DFT results

## CuInCl4 (space group I-4, tetragonal)
PET-OMAD-S (machine-learned potential) results
remark: doubtful: it relaxed to a cell whose proportions differ from the given one's by over 8%
elastic constant C44: 7.94 GPa
Poisson's ratio (Hill average): 0.131

## Y3Pt8Cu (space group Cm, monoclinic), neutral Y-on-Pt antisite defect (site 1 of 4), 36-atom cell
PBEsol results
density of states within about 0.4 eV of the Fermi level: 0.534 states/eV per atom

## Ni2Cu7 (space group P-31m, trigonal)
LDA results
remark: doubtful: it includes the strain energy of another functional's geometry
formation energy: 0.0 eV/atom

## In2Ga3Al2Sb7 (space group Imm2, orthorhombic)
rev-vdW-DF2 results
calculated gap between filled and empty levels: 0.021 eV

## Sc5ZrIn4 (space group P4/mmm, tetragonal), (110)-oriented surface, 9.3 Å film
r2SCAN results
surface energy: 1.1 J/m2

## rocksalt InAs, Ru-on-In substitution, 1 in 16
PBEsol results
remark: doubtful
substitution energy: 0.2 eV

## stannite-type CuMn2InSe4 (space group I-42m), neutral Mn interstitial, 32-atom cell
N12 results
net spin moment of the cell: 5 μB
largest spin moment on one atom: 4.027 μB

## ordered Cs1.5Na1.5As (space group R-3m, rhombohedral), neutral Cs vacancy (13-fold site), 32-atom cell, from the pure elements
PBEsol results
formation energy: 1.4 eV

## In8PAs7 (space group R3m), Zn substituting for In (site 8 of 8), 12.5% Zn
r2SCAN results
lattice constant a: 4.264 Å
lattice constant c: 83.27 Å
mean distance from the doped site to its 4 nearest neighbours: 2.513 Å
change in volume per atom: -2.893 %

## FeIr2Rh (space group Pmm2, orthorhombic), (110)-oriented surface, 6.5 Å film
optB88-vdW results
remark: not the ground state
magnetic moment: 0.7 μB/atom

## V5P3 (space group P63/mcm, hexagonal), neutral vanadium self-interstitial, 32-atom cell
HSE06 results
density of states within about 0.4 eV of the Fermi level: 0.554 states/eV per atom

## NaAcTe2 (space group R-3m, rhombohedral)
r2SCAN results
formation energy: -1.7 eV/atom

## Cu5Co3Ni6 (space group Cm, monoclinic)
PET-OMat-S (machine-learned potential) results
formation energy: 0.1 eV/atom

## NaDySe2 (space group R-3m)
HSE06 results
largest spin moment on one atom: 4.881 μB

## TlCoBiCl6 (space group P312, trigonal)
HSE06 results
lattice constant a: 6.785 Å
lattice constant c: 7.132 Å
density: 4.000 g/cm³
mean distance to the nearest neighbour: 2.593 Å
shortest distance between two atoms: 2.477 Å

## Co2Pd3Ni (space group P3m1, trigonal), (11-20)-oriented surface, 6.6 Å film
HSE06 results
work function: 4.4 eV

## Co2WSi3 (space group P-4m2, tetragonal)
LDA results
calculated gap between filled and empty levels: 0.074 eV

## ordered Ba0.5Ca0.5Te2 (space group P4/nbm, tetragonal), (100)-oriented surface, 13.8 Å film
r2SCAN results
calculated band gap: 1.1 eV

## MgAl2S4 (space group I-42m, tetragonal)
G0W0+BSE results
refractive index at 589 nm with excitons: 2.157

## Mn2FeAl3 (space group P4/mmm), (101) surface, 5.4 Å film
PBEsol results
calculated band gap: 0.0 eV

## ScNi (space group Pm-3m, cubic), (110)-oriented surface, 4.4 Å film
TM results
work function: 3.3 eV

## CaCo2Sn2 (space group I4/mmm, tetragonal), (100)-oriented surface, 4.2 Å film
MS1 results
magnetic moment: 0.7 μB/atom

## Na2PtS2 (space group Immm, orthorhombic), (010)-oriented surface, 9.9 Å film
HSE06 results
remark: doubtful: it includes the strain energy of another functional's geometry
surface energy: 0.5 J/m2

## YbMnSb2 (space group P4/nmm, tetragonal)
LDA+U results
remark: 4f levels left out; 4f moments left out
largest spin moment on one atom: 4.102 μB
measured: YbMnSb2 (orthorhombic Pnma): ordered moment = 3.17 μB (single crystal, for Mn, single-crystal neutron diffraction)